Crystal, Space group, Case, experimental value, Functional, Remark, Result
InAl3As4, "P2/m, #10", at 2.5 GPa, -, rev-vdW-DF2, -, theoretical band gap 0.0 eV
GeBi2Sb2S7, P3m1, -, -, HSE06@PBE, -, theoretical smallest valence-to-conduction band gap at the same k-point 0.948 eV
w-BN, -, -1.5% (0001) biaxial strain, "BN (hexagonal (h-BN), P63/mmc): smallest direct gap = 6.45 eV (film, doped, 300 K, photocurrent excitation spectroscopy)", DFT (PBEsol), -, theoretical smallest valence-to-conduction band gap at the same k-point 8.236 eV
beta′-AuZn, -, "+2% biaxial strain in (001), no Poisson relaxation", -, DFT (PBEsol), without LO-TO splitting, top zone-centre optical mode 128 cm-1
HgZnSe2, "R3m, #160", -, -, DFT-LDA, without LO-TO splitting, top zone-centre optical mode 217 cm-1
CdS, "F-43m, #216", keeping the CdSe lattice, unstrained CdS (phase not stated): band gap = 2.4 eV (bulk crystal), RPBE+SOC, -, theoretical band gap 0.9 eV
TiTaNb5Ru7, "Amm2, #38", uniaxially strained by -2% along [100], -, DFT (PBE), -, density of states N(E) averaged over approximately EF ± 0.4 eV 0.845 states/eV per atom; strain-induced change in total energy 5.998 meV/atom; σ_uniaxial (tensile > 0) -5.990 GPa
Fe2Co2PdNi3, "Pmm2, #25", -, -, MS2, doubtful: it includes the strain energy of another functional's geometry, ΔEf -0.1 eV/atom
CdZnSSe, "P3m1, #156", "+3% biaxial strain in (11-20), no Poisson relaxation", -, MACE-MPA-0 (machine-learned potential), -, strain-induced change in total energy 15.87 meV/atom; mean biaxial stress (tension positive) 3.147 GPa
WP, "P63mc, #186", -, WP (Pnma): volume = 14.39 Å³/atom (diffraction), DFT (r2SCAN), -, cell volume per atom 16 Å³/atom
Cs2YAgF6, "Fm-3m, #225", -, -, DFT (PBE), doubtful, orientationally averaged effective hole mass (harmonic average) 2.511 mₑ
vacancy-ordered double perovskite Rb2SnBr6, Fm-3m, at 3 GPa, -, DFT (PBEsol), without LO-TO splitting, top zone-centre optical mode 229 cm-1